When Y3InS6 (Cmc2_1, no. 36) (ε_[100] = -0.75%, uniaxial) is calculated with SevenNet-0 (machine-learned potential), the volume is 23.9 Å³ per atom.
We ran GGA-PBEsol on Cd2Hg3ZnS6 (P3m1) and found that its volume is 24.2 Å³ per atom.
When Ru2CuNiAl4 (P4mm, no. 99) is calculated with GGA-PBEsol, the volume is 12.8 Å³ per atom.
When KNaBeGeCl6 (R3) is calculated with PET-OMat-S+D3(BJ) (machine-learned potential), the volume is 27.3 Å³ per atom.
We ran r²SCAN on Cd3Be2Se4Te (Imm2, no. 44) and found that its volume is 24.5 Å³ per atom.
We ran MS1 on B1 InAs (at 2 GPa) and found that its volume is 22.3 Å³ per atom. Experiment gives InAs (F-43m) at ambient pressure a volume of 27.79 Å³/atom (diffraction).
We ran r²SCAN+rVV10 on Co3Ni2AgSb6 (R-3) and found that its volume is 17.6 Å³ per atom.
We ran MACE-MPA-0+D3(BJ) (machine-learned potential) on Hf4ZrTiS2Se10 (P1) (+3% biaxial strain in the (001) plane) and found that its volume is 24.3 Å³ per atom.
We ran r²SCAN on antipolar orthorhombic ZrO2 (under biaxial strain of -1.6% in the (001) plane) and found that its volume is 11.1 Å³ per atom. Measurements on unstrained ZrO2 (P21/c) find a volume of 11.72 Å³/atom (diffraction).
When WIrCoCu (F-43m, no. 216) is calculated with HSE, the volume is 13.4 Å³ per atom.
When SrCu2O3 (Pmmn, no. 59) (ε_[001] = -3%, uniaxial) is calculated with GGA-PBEsol, the volume is 12.8 Å³ per atom.
When Ta4Pd3Au (Pm, no. 6) is calculated with HSE, the volume is 16.7 Å³ per atom.
When BaIrGa2 (R-3m, no. 166) is calculated with SevenNet-0 (machine-learned potential), the volume is 23.8 Å³ per atom.
We ran rev-vdW-DF2 on Hf4NbSe5Te5 (P3m1) and found that its volume is 26.7 Å³ per atom.
We ran DFT-LDA on Re2IrNi3Ga2 (P-4m2, no. 115) and found that its volume is 12.4 Å³ per atom.
We ran EAM (force field) on Pt2NiAl3 (P-4m2, no. 115) (at 4 GPa) and found that its volume is 15.7 Å³ per atom.
We ran PET-OMat-S (machine-learned potential) on Au4CuBi4 (I-42m, no. 121) and found that its volume is 24.7 Å³ per atom.
When Sc4GeTe3 (Pm-3m) (+2% biaxial strain in the (001) plane) is calculated with GGA-PBEsol, the volume is 24.1 Å³ per atom.
We ran HSE on NbCo3NiAg (R3m, no. 160) (at 2 GPa) (remark: doubtful) and found that its volume is 13.1 Å³ per atom.
We ran r²SCAN on CdGePSb (Pc, no. 7) (P1 ordering, 50% unlike pairs) and found that its volume is 26.9 Å³ per atom.
We ran GFN1-xTB (tight binding) on WMo2S6 (P-6m2, no. 187) (remark: doubtful: it relaxed to a cell whose proportions differ from the given one's by over 8%) and found that its volume is 17.8 Å³ per atom.
We ran GGA-PBEsol on Fe2Ni5Pd5 (Pmm2) (Pmm2 order with 38% unlike pairs) and found that its volume is 12.4 Å³ per atom.
When Sc2Pt2Ge3 (Cmcm) is calculated with GGA-PBEsol, the volume is 17.4 Å³ per atom.
When Sr2CuO2Cl2 (I4/mmm, no. 139) (ε_[110] = +2%, uniaxial) is calculated with GGA-PBEsol, the volume is 17.4 Å³ per atom. As measured, unstrained Sr2CuO2Cl2 (I4/mmm) has a volume of 17.63 Å³/atom (diffraction).
We ran rev-vdW-DF2 on beta-KrF2 (P42/mnm) (at 3 GPa) and found that its volume is 17.6 Å³ per atom.
When C16H4Cl4N4 (P-1, no. 2) (under biaxial strain of -0.5% in the (001) plane) is calculated with r²SCAN+rVV10, the volume is 12.3 Å³ per atom. As measured, unstrained C16H4Cl4N4 (P-1) has a volume of 12.89 Å³/atom (296 K, diffraction).
We ran Stillinger-Weber (force field) on Cd4S3Se (P3m1) and found that its volume is 25.5 Å³ per atom.
We ran r²SCAN+SOC on RbPbCl3 (R-3c) and found that its volume is 34.2 Å³ per atom.
We ran BEEF-vdW on NbZr3Se5Te3 (P3m1, no. 156) and found that its volume is 28.9 Å³ per atom.
When A15 V3Pd is calculated with GGA-PBEsol, the volume is 13.4 Å³ per atom. In the lab, it shows a volume of 13.96 Å³/atom (diffraction).
When Be2Hf (P6/mmm) (+0.75% uniaxial strain along [11-20]) is calculated with MS0, the volume is 12.9 Å³ per atom.
When Sc7Fe2Te2 (Imm2, no. 44) is calculated with GGA-PBEsol, the volume is 20.4 Å³ per atom.